First-principles data

compound & space group & system & observed & functional & remark & result \\
\hline
Y4Zn2Al & R-3m & - & - & MACE-MPA-0 (machine-learned potential) & - & shear modulus (VRH average) 21.92 GPa; modulus of elasticity (Hill average) 57.52 GPa; single-crystal elastic constant C11 83.53 GPa; single-crystal elastic constant C12 45.28 GPa; single-crystal elastic constant C13 29.15 GPa; single-crystal elastic constant C33 85.35 GPa \\
ordered Mg$_2$Si$_{0.75}$Ge$_{0.25}$O$_4$ & Pm & - & - & mTASK & - & median optical excitation energy 15.92 eV \\
BaSrCaRuO6 & F-43m & - & - & PBEsol+DMFT & not the ground state & largest screened d-shell local moment in the paramagnetic phase 1.372 μ_B; largest instantaneous d-electron local moment 2.072 μ_B; quasiparticle mass renormalisation 2.207 \\
Ti$_2$Nb$_7$ & C2/m & pressurized to 2 GPa & - & MACE-MPA-0 (machine-learned potential) & - & bulk modulus B$_0$ 149 GPa \\
NaClF$_6$ & R-3 & - & - & hybrid DFT (HSE06) & - & calculated direct band gap 4.214 eV; median optical excitation energy 8.496 eV \\
Fe$_6$Cu$_3$PdMn$_2$ & P4/mmm & - & - & PBEsol+DMFT & - & largest screened d-shell local moment in the paramagnetic phase 2.360 μ_B; largest instantaneous d-electron local moment 2.653 μ_B \\
Ca$_3$HfTiO$_7$ & I4mm & - & - & LAK & doubtful: it includes the strain energy of another functional's geometry & formation energy from the elements -3.44 eV atom⁻¹ \\
SbOBr & P4/nmm & - & - & B1WC & - & calculated direct band gap 3.119 eV \\
C5H13Cl3N2Zn & P21 & at 4 GPa & - & r2SCAN+D3(BJ) & - & CBM effective mass 1.34 m₀ \\
Au$_3$InBi & P3m1 & (0001) biaxial strain, ε = +1% & - & WC & doubtful & strain energy E$_s$ 1.815 meV per atom \\
MgCd$_2$Te$_3$ & Cm & atomic ordering with Cm symmetry & - & TM & doubtful: it includes the strain energy of another functional's geometry & E − E(Cc ordering) 0.050 meV per atom \\
C$_2$H$_6$Hg$_2$O$_6$S$_2$ & C2/c & pressurized to 6 GPa & - & HSE06+D3(BJ) & - & calculated direct band gap 4.158 eV; hole effective mass m$_h$* harmonically averaged over directions 1.627 m₀ \\
ScInGaAlS$_6$ & R3 & - & - & DFT-PBEsol & - & single-crystal elastic constant C33 109.6 GPa; single-crystal elastic constant C44 24.23 GPa; ν (Hill average) 0.310; longitudinal acoustic velocity (polycrystalline average) 5.323 km s⁻¹; isotropic aggregate V$_S$ 2.791 km s⁻¹; Θ$_D$ (elastic) 345.8 K \\
GeHfO3 & Pm-3m & at 9 GPa & - & hybrid DFT (HSE06) & - & calculated energy gap 2.72 eV \\
C6H4ClNO2 & P1 & at 2 GPa & - & DFT (LDA) & - & calculated direct band gap 3.127 eV \\
Hg3SnPb2As3Sb3 & Cm & - & - & r2SCAN+SOC & - & density of states N(E) averaged over approximately E$_F$ ± 0.4 eV 0.153 states/eV per atom \\
CdI2-type ZrTe$_2$ & - & +1.6% axial strain in the [1-100] direction & - & DFT (LDA) & - & density of states N(E) averaged over approximately E$_F$ ± 0.2 eV 0.325 states/eV per atom; mean magnitude of the group velocity on the Fermi surface 4.175 10⁵ m/s \\
Li$_2$TiF$_6$ & P4$_2$/mnm & (100) biaxial strain, ε = +1.6% & - & HSE12 & - & calculated direct band gap 7.343 eV \\
Cr$_3$Pt$_2$Pd$_5$ & P4/mmm & - & - & PET-OMat-S (machine-learned potential) & - & bulk modulus B$_0$ 159 GPa \\
TiNiSn & F-43m & with the lattice vectors of ZrNiSn & unstrained TiNiSn (F-43m): Young's modulus = 171.6 GPa; unstrained TiNiSn (half-Heusler, F-43m): shear modulus = 67.5 GPa (isotropic polycrystal, printed as c44, RUS) & DFT-PBEsol & - & shear modulus (VRH average) 57.43 GPa; modulus of elasticity (Hill average) 140.5 GPa; single-crystal elastic constant C11 163.5 GPa; single-crystal elastic constant C12 45.21 GPa; single-crystal elastic constant C44 56.30 GPa \\
ordered Y$_2$In$_{0.5}$Ga$_{0.5}$N & P-6m2 & - & - & DFT (r2SCAN) & - & volume 20.5 Å³/atom \\
Nb$_2$MoAl$_{12}$ & Cm & - & - & DFT (r2SCAN) & - & calculated energy gap 0.00 eV \\
Hf$_2$InP & P6$_3$/mmc & (0001) biaxial strain, ε = +1.5% & - & DFT-PBEsol & - & volume 20.4 Å³/atom \\
MoIrRu3Ni3 & P-4m2, tetragonal & - & - & MACE-MPA-0 (machine-learned potential) & - & min. optical phonon freq. at Γ (imag. as negative) 104.7 1/cm \\
Ru$_3$In$_2$B$_2$ & Cmmm & - & - & DFT-PBEsol & - & bulk modulus B$_0$ 202 GPa \\
RbMg$_4$As$_3$ & P4/mmm & - & - & hybrid DFT (HSE06) & - & calculated direct band gap 1.949 eV; hole effective mass m$_h$* harmonically averaged over directions 0.709 m₀ \\
nitronium nitrate (N2O5) & P63/mmc & at 2 GPa & N2O5 (P63/mmc) at ambient pressure: volume = 11.89 Å³/atom (diffraction) & r2SCAN+D4 & - & volume 10.7 Å³/atom \\
Hf$_2$VS$_6$ & R-3 & - & - & rev-vdW-DF2 & - & volume 20.3 Å³/atom \\
BiNbO$_4$ & Cmc2$_1$ & -1% axial strain in the [100] direction & unstrained BiNbO4 (phase not stated): band gap = 3.5 eV & hybrid DFT (HSE06) & - & calculated energy gap 3.75 eV \\
MgCdZn$_4$Se$_6$ & P3m1 & -0.75% axial strain in the [1-100] direction & - & DFT (r2SCAN) & - & hole effective mass m$_h$* harmonically averaged over directions 0.457 m₀; strain energy E$_s$ 0.304 meV per atom; uniaxial stress σ (positive in tension) -0.484 GPa \\
Ca$_2$GeO$_4$ & I4/mmm & pressurized to 16 GPa & - & DFT-PBEsol & - & shear modulus (VRH average) 110.8 GPa; modulus of elasticity (Hill average) 284.4 GPa; single-crystal elastic constant C11 377.5 GPa; single-crystal elastic constant C12 108.5 GPa; single-crystal elastic constant C13 147.1 GPa \\
C2H6Se6 & P21/c & - & - & vdW-DF-C09 & - & CBM effective mass 1.46 m₀ \\